Calculated properties

The (11-20) surface of trigonal rubidium potassium cadmium arsenide (RbKCd2As2) (space group P-3m1) (9.0 Å thin film) was studied in r2SCAN meta-GGA, where its ionisation energy equals 3.87 eV.

A thin film exposing the (001) face of WCr intermetallic (parent-cubic {110} orientation, with a thickness of about 13 Å) was studied in HSE06 hybrid DFT, where its theoretical VBM–CBM gap equals 0.00 eV.

Within HSE06 hybrid DFT, the Pb_Ga defect (9-fold site) in hexagonal SrPt6Ga4 intermetallic (space group P-6m2) (1-in-12 replacement) is found to have a DOS near E_F (about ±0.4 eV) of 0.311 states/eV per atom.

The (110) surface of tetragonal Hf5Ru4Co intermetallic (space group P4/mmm) (9.1 Å thin film) was studied in BEEF-vdW (remark: doubtful: it includes the strain energy of another functional's geometry), where its surface energy equals 2.26 J/m².

Within optB86b-vdW, a (100) film of SrO2 (about 10 Å thick, with S for the outermost O) is found to have a theoretical VBM–CBM gap of 1.80 eV.

Within BEEF-vdW, cubic calcium ruthenium germanide (Ca3Ru4Ge4) (space group I-43m) is found to have a DOS near E_F (about ±0.4 eV) of 0.533 states/eV per atom.

orthorhombic VPd intermetallic (space group Pnma) was studied in MEAM (force field) (remark: without LO-TO splitting), where its highest phonon wavenumber at q = 0 (without LO–TO splitting) equals 254 1/cm.

Within r2SCAN meta-GGA, rhombohedral Fe3Co3Ni intermetallic (space group R3m) is found to have a magnetic moment of 2.08 μB per atom.

orthorhombic LiCuIn4As2S4 (space group Pmn21) was studied in PET-OMat-S (machine-learned potential), where its average volume per atom equals 24.7 Å³/atom.

Within r2SCAN meta-GGA, monoclinic Ag5Sn intermetallic (space group C2/m) is found to have an E_form of 0.02 eV/atom.

orthorhombic strontium aluminum germanide (Sr3Al2Ge2) (space group Immm) was studied in PET-OMat-S (machine-learned potential), where its average volume per atom equals 28.7 Å³/atom.

orthorhombic SrCaIrPtSn4 (space group Amm2) was studied in r2SCAN+SOC (remark: doubtful: it includes the strain energy of another functional's geometry), where its formation energy referenced to the Amm2 phases of Sr2IrPtSn4 and Ca2IrPtSn4 equals 4.396 meV/atom.

The (100) surface of tetragonal Au3Ag5 intermetallic (space group I-4m2) (6.1 Å thin film) was studied in HSE06 hybrid DFT (remark: doubtful: it includes the strain energy of another functional's geometry), where its surface energy equals 0.92 J/m².

Sb substituting for Ge in Na2TiGeO5 (space group P4/nmm) (1 in 4) was studied in HSE06 hybrid DFT, where its energy of substitution equals 3.33 eV.

Within HSE06 hybrid DFT, a thin film exposing the (001) face of Ni2AuCu8 intermetallic (~11 Å thick, indexed on the ordered crystal's axes) is found to have a theoretical VBM–CBM gap of 0.00 eV.

As measured, undoped PbHfO3 (perovskite, Pbam) has a band gap of 3.4 eV (optical measurement). Within HSE06 hybrid DFT, Sb substituting for Pb in PbHfO3 (space group P21/m) (12.5% Sb) is found to have a theoretical largest eigenvalue gap in the neighborhood of the Fermi level of 2.879 eV and a theoretical energy of the lowest unoccupied state relative to the highest occupied state of 0.000 eV.

Within r2SCAN+D3(BJ), Hf2SeTe3 (space group P-3m1) is found to have a unit-cell parameter a of 7.816 Å, a length of lattice vector c of 6.700 Å, a volumetric mass density of 7.671 g/cm³, a mean NN distance of 2.793 Å and a mean separation ⟨d⟩ between selenium and its 3 closest neighbors of 2.683 Å.

Experiment gives undoped MgSe (zinc blende, F-43m) a band gap of 4.05 eV (300 K). Within HSE06 hybrid DFT, the Ti_Mg defect in B1 magnesium selenide (1-in-16 replacement) (remark: doubtful: the run may have ended in a false, metastable or unconverged electronic or spin state) is found to have a theoretical largest eigenvalue gap in the neighborhood of the Fermi level of 1.208 eV and a theoretical energy of the lowest unoccupied state relative to the highest occupied state of 0.834 eV.

The (100) surface of tetragonal W2Al5 intermetallic (space group P4/mbm) (4.6 Å thin film) was studied in DFT (PBEsol), where its surface energy equals 2.15 J/m².

A thin film exposing the (110) face of TaAuAg intermetallic (thickness ~8 Å, Cd replacing the outermost Ag atoms) was studied in MS-PBEl, where its E_vac − E_F equals 4.41 eV.

orthorhombic potassium palladium cobalt sulfide (K2Pd2CoS4) (space group Fmmm) was studied in DFT (PBEsol), where its polycrystalline longitudinal sound velocity equals 3.134 km/s, its v_t (polycrystal) equals 1.427 km/s and its Debye characteristic temperature from elastic data equals 170.6 K.

Within DFT (PBEsol), the (001) surface of tetragonal AgZn4 intermetallic (space group I4/mmm) (9.6 Å thin film) is found to have a surface energy of 1.21 J/m².

Within DFT (PBEsol), cubic rhodium zinc antimonide (RhZnSb) (space group F-43m) is found to have a DOS near E_F (about ±0.2 eV) of 0.543 states/eV per atom, an average v_F of 7.816 10⁵ m/s, an arithmetic mean of the Voigt and Reuss shear moduli of 21.32 GPa, a VRH Young's modulus of 60.51 GPa, an elastic stiffness constant C11 of 146.7 GPa and an elastic stiffness constant C12 of 113.0 GPa.

Within r2SCAN meta-GGA, the (010) surface of orthorhombic ordered InP0.4Sb0.6 (space group Immm) (8.7 Å thin film) is found to have a mean NN distance of 2.810 Å, a film thickness (nucleus to nucleus) of 6.031 Å and a min. internuclear distance of 2.670 Å.